According to evGW@r2SCAN, Ba$_2$InO$_3$F in #129 (+2% biaxial strain parallel to (001)) has a computed band gap of 4.2 eV. As measured, unstrained Ba2InO3F (P4/nmm) has a band gap of 4.28 eV (powder, diffuse reflectance).
At the PET-OMat-S (machine-learned potential) level, Ta4MoW in Cmmm shows a G$_{VRH}$ of 52.45 GPa, a Young's modulus (Voigt–Reuss–Hill average) of 145.2 GPa, a highest Gamma-point phonon wavenumber of the calculated cell of 209.6 cm-1, a formation energy referenced to the Cmmm phases of Ta$_5$W and Mo$_5$W of -29.84 meV/atom, a ν (Hill average) of 0.384 and a longitudinal wave velocity of the polycrystalline aggregate of 4.184 km/s.
At the DFT-PBEsol level, Ti3TaNb2Mo3Al3 in Cmm2 shows a computed band gap of 0.0 eV.
At the BEEF-vdW level, In$_3$AlAs$_2$Sb$_2$ in #35 (under uniaxial strain of -1% in the [010] direction) shows a V/N of 32 Å3/atom.
At the BEEF-vdW level, BaZnGa2Ge in I-4m2 shows a V/N of 23 Å3/atom.
According to HSEsol, SrMg$_2$Au in #63 has a V/N of 26 Å3/atom.
At the DFT-PBEsol level, Ca$_2$Cd$_3$Se$_4$Te in #8 shows a V/N of 25 Å3/atom.
According to Tersoff (force field), BeO in I4/m (+1.5% biaxial strain in the (001) plane) has an elastic strain energy of 4.709 meV/atom and an average of the two in-plane principal stresses (tension taken as positive) of 5.081 GPa.
According to LAK, VMnZn in #107 (remark: doubtful: it includes the strain energy of another functional's geometry) has a formation energy of 0.2 eV/atom.
According to DFT (LDA), Mg$_4$SnSiO$_8$ in #156 has a formation energy of -2.9 eV/atom.
According to PBEsol+D3(BJ)+U, ZnSnTeO$_6$ in #149 has an average ε$_∞$ of 4.230, a long-wavelength refractive index n$_∞$ averaged over polarisation directions of 2.057 and a Δn (n$_e$ − n$_o$) of -0.130.
According to PET-OMAD-S (machine-learned potential), Sc$_2$Y in #139 has a C$_{44}$ of 30.31 GPa, a ν (Hill average) of 0.277, a longitudinal wave velocity of the polycrystalline aggregate of 4.446 km/s, a polycrystalline shear wave velocity of 2.469 km/s and a Debye temperature from elastic constants of 276.9 K.
At the hybrid DFT (HSE06) level, Pt2CuLi in Pmmm (on the lattice of Pt2CuZn) shows an electronic DOS in a window of about ±0.2 eV centered on the Fermi energy of 0.339 states/eV per atom and a Fermi-surface average of v$_F$ of 7.790 10⁵ m/s.
According to DFT (r2SCAN), Ti2ZrNi in P4/mmm (remark: without LO-TO splitting) has a highest phonon wavenumber at q = 0 (without LO–TO splitting) of 254 cm-1.
At the DFT-PBEsol level, Cd$_3$Sc$_3$Sb$_3$SeS$_2$ in #8 shows a formation energy of -0.6 eV/atom.
At the DFT (r2SCAN) level, Cd$_2$Mg$_2$S$_3$Se in #160 shows an effective mass of electrons of 0.22 m_0.
According to PET-OMat-S (machine-learned potential), Ru$_2$IrSi$_3$ in #123 has a V/N of 13 Å3/atom.
According to DFT-PBEsol, Ge$_3$C in #44 has a V/N of 17 Å3/atom.
At the DFT-PBEsol level, YAl2 in P6/mmm (+2% biaxial strain in the (0001) plane, other dimensions held) shows a wavenumber of the lowest-lying optical phonon at the Brillouin zone centre (negative if imaginary) of 151.7 cm-1.
According to hybrid DFT (HSE06), PdIn6 in P4/mmm (remark: doubtful: it includes the strain energy of another functional's geometry) has a formation energy of -0.2 eV/atom.
According to r2SCAN+SOC, K$_3$NaN$_4$Br$_2$ in #8 (at the lattice parameters of K$_3$NaN$_4$Cl$_2$) has a computed band gap of 0.0 eV.
At the DFT (r2SCAN) level, CsHgBrI$_2$ in #11 shows an average ε$_∞$ of 3.501 and a long-wavelength refractive index n$_∞$ averaged over polarisation directions of 1.871.
According to DFT-PBEsol, LaLuCo$_2$Si$_2$ in #74 (remark: doubtful: two programs disagree under PBEsol) has an electronic DOS in a window of about ±0.4 eV centered on the Fermi energy of 0.693 states/eV per atom.
According to PET-OMAD-S (machine-learned potential), CaMgIn$_2$ in #225 has a G$_{VRH}$ of 14.21 GPa, a Young's modulus (Voigt–Reuss–Hill average) of 38.02 GPa, a C$_{11}$ of 47.89 GPa, a C$_{12}$ of 34.76 GPa, a C$_{44}$ of 23.66 GPa and a ν (Hill average) of 0.338.